Computed values

formula, space group, case, method, remark, result, experimental value
monoclinic Mo2W3HfN6, No. 12, under 2 GPa pressure, PW91, -, electronic DOS in a window of about ±0.4 eV centered on the Fermi energy 0.376 states/eV per atom, -
Ba2FeTaO6, P4/mmm, -1.5% biaxial strain in the (001) plane, PBE, not the ground state, magnetic moment 0.41 μB per atom, -
tetragonal CoLiNaF4, No. 91, -, r2SCAN, -, maximum local spin moment 2.760 Bohr magnetons, -
orthorhombic AlB5P6, No. 38, under 2 GPa pressure, GFN1-xTB (tight binding), -, electronic DOS in a window of about ±0.4 eV centered on the Fermi energy 0.100 states/eV per atom, -
monoclinic InScAlN3, No. 15, "ordered, space group C2, 71% unlike pairs", PET-OMat-S (machine-learned potential), -, cell volume per atom 11.1 Å³ per atom, -
3R-MoTe2, R3m, -, r2SCAN+rVV10, without LO-TO splitting, ω_max(Γ) 289 1/cm, MoTe2 (P63/mmc): highest zone-centre phonon 290 cm⁻¹ (micro-Raman)
rhombohedral Cd5SeTe4, No. 160, -0.8% biaxial strain parallel to (0001), PBEsol, -, out-of-plane strain ε_⊥ for the (0001) orientation 0.692 %, -
monoclinic PbSi5C5Sn, No. 6, -, SevenNet-l3i5 (machine-learned potential), -, formation energy from the elements 0.20 eV per atom, -
cubic NiSi2, No. 225, -, PBE, -, elastic stiffness coefficient c44 68.72 GPa, -
YScIn2N4, P1, -, LDA, -, m_e* 0.15 m0, -
Zr12MnCoTe4, P-62m, -, LDA, -, electronic DOS in a window of about ±0.4 eV centered on the Fermi energy 0.822 states/eV per atom, -
pyrite-type RuO2, -, -, LDA, -, Hill-averaged Poisson ratio 0.283; isotropic aggregate V_P 8.374 km/s; transverse elastic wave velocity in the polycrystal 4.607 km/s; elastic Debye temperature θ_D 732.4 K, "RuO2 (P42/mnm): Debye temperature 587 K (single crystal, calorimetric, T^3 term of specific heat)"